Simulation summary

PBE run on ordered Sn0.5Ge0.25Si0.25 [P3m1], +1.5% equibiaxial strain in (0001), other strain components zero finished: lowest optical phonon at the zone centre (negative if imaginary) = 40.68 cm⁻¹
PET-OMAD-S+D3(BJ) (machine-learned potential) run on AlB5As6 [P-6m2] finished: lowest optical phonon at the zone centre (negative if imaginary) = -337.9 cm⁻¹
rev-vdW-DF2 run on Hg4Ni [Im-3m], external pressure of 6 GPa finished: lowest optical phonon at the zone centre (negative if imaginary) = 20.22 cm⁻¹
GFN1-xTB (tight binding) run on WZ AsGa, uniaxially strained by -2.25% along [11-20] finished: lowest optical phonon at the zone centre (negative if imaginary) = 45.89 cm⁻¹
MACE-MPA-0 (machine-learned potential) run on GeSi2 [P-3m1], +3.6% equibiaxial strain in (0001) finished: lowest optical phonon at the zone centre (negative if imaginary) = 80.84 cm⁻¹
PBEsol run on ordered In0.5Al0.5P [P-4m2], -1% equibiaxial strain in (001) finished: lowest optical phonon at the zone centre (negative if imaginary) = 58.80 cm⁻¹, mean electronic relative permittivity = 9.568, long-wavelength refractive index (mean over directions) = 3.093 [expt.: In0.5Al0.5P (alloy, F-43m): refractive index = 2.9251 (film, at 1735.21 nm, spectroscopic ellipsometry at 1.735 µm)]
MACE-MPA-0 (machine-learned potential) run on B20 CoGe [P213] finished: lowest optical phonon at the zone centre (negative if imaginary) = 127.5 cm⁻¹
r²SCAN run on ordered Ta0.25Nb0.75As0.5Sb0.5 [Pmm2] finished: lowest optical phonon at the zone centre (negative if imaginary) = 57.53 cm⁻¹
PBE run on Sn7C [P-43m], -4.5% biaxial strain in the (001) plane finished: lowest optical phonon at the zone centre (negative if imaginary) = 26.65 cm⁻¹
MACE-MPA-0 (machine-learned potential) run on Ge3Hf2O9Sn [P3m1] finished: lowest optical phonon at the zone centre (negative if imaginary) = 74.89 cm⁻¹
PET-OMat-S (machine-learned potential) run on LaSbAl2O6 [R3] finished: lowest optical phonon at the zone centre (negative if imaginary) = -55.12 cm⁻¹
PBEsol run on ordered GaP0.75As0.25 [P-4m2] finished: lowest optical phonon at the zone centre (negative if imaginary) = 72.04 cm⁻¹
SevenNet-0+D3(BJ) (machine-learned potential) run on ordered GaP0.625As0.375 [Pm] finished: lowest optical phonon at the zone centre (negative if imaginary) = 72.39 cm⁻¹
PET-OMat-S+D3(BJ) (machine-learned potential) run on ordered W0.25Mo0.75S1.5Se0.5 [Cm] finished: lowest optical phonon at the zone centre (negative if imaginary) = 25.65 cm⁻¹
RPBE run on ordered Sc0.5Al0.5N [P4/mmm], uniaxially strained by -2% along [100] finished: lowest optical phonon at the zone centre (negative if imaginary) = -45.95 cm⁻¹
MACE-MPA-0 (machine-learned potential) run on Ge2NiPd [Pmn2_1] finished: lowest optical phonon at the zone centre (negative if imaginary) = 78.09 cm⁻¹
EAM (force field) run on Al4TiW [Amm2] finished: lowest optical phonon at the zone centre (negative if imaginary) = 105.8 cm⁻¹
PET-OMat-S (machine-learned potential) run on Al2As2GaSb [P3m1] finished: lowest optical phonon at the zone centre (negative if imaginary) = 48.53 cm⁻¹
PBE run on As2Ga3P [Cm], uniaxially strained by +1% along [010] finished: lowest optical phonon at the zone centre (negative if imaginary) = 65.10 cm⁻¹
MACE-MPA-0 (machine-learned potential) run on Mg2LaNbO6 [C2/m] finished: lowest optical phonon at the zone centre (negative if imaginary) = -136.0 cm⁻¹
MACE-MPA-0 (machine-learned potential) run on InOY3 [Pm-3m] finished: lowest optical phonon at the zone centre (negative if imaginary) = 113.1 cm⁻¹
PET-OMat-S (machine-learned potential) run on CoTi [Pm-3m], -1.5% equibiaxial strain in (001) finished: lowest optical phonon at the zone centre (negative if imaginary) = 224.3 cm⁻¹
PET-MAD-S 1.6 (machine-learned potential) run on Ga2GeMgN4 [Pmm2], -1% equibiaxial strain in (001) finished: lowest optical phonon at the zone centre (negative if imaginary) = 140.5 cm⁻¹
MACE-MPA-0 (machine-learned potential) run on ordered PtCoGe0.5Si1.5 [Pm] finished: lowest optical phonon at the zone centre (negative if imaginary) = 71.44 cm⁻¹